Calculated properties

With PET-OMat-S (machine-learned potential), we obtain for trigonal intermetallic LaAu2CuGa2 in P-3m1 a volume of 20.0 Å³ per atom.
Calculations on orthorhombic HgS3SeZn3 in Amm2 with PBEsol+U yield a volume of 21.1 Å³ per atom.
Calculations on tetragonal F4Gd3S2 in I4/mmm (ε_[001] = +3%, uniaxial) with HSEsol yield a volume of 16.4 Å³ per atom.
With r²SCAN+D4, we obtain for triclinic C4H5BrN2O in P-1 (at a pressure of 2 GPa) a volume of 9.7 Å³ per atom. Experiment gives C4H5BrN2O (P-1) at ambient pressure a volume of 11.53 Å³/atom (293 K, diffraction).
With r2SCAN, we obtain for SnGe14Si in P3m1 a volume of 23.4 Å³ per atom.
With BEEF-vdW, we obtain for trigonal intermetallic Pd2Zn3 in P-3m1 a volume of 17.0 Å³ per atom.
With r2SCAN, we obtain for Mo10Si6C in P-31m a volume of 13.8 Å³ per atom.
Calculations on defect chalcopyrite mercury gallium selenide in I-4 with PET-OMat-S (machine-learned potential) yield a volume of 27.2 Å³ per atom.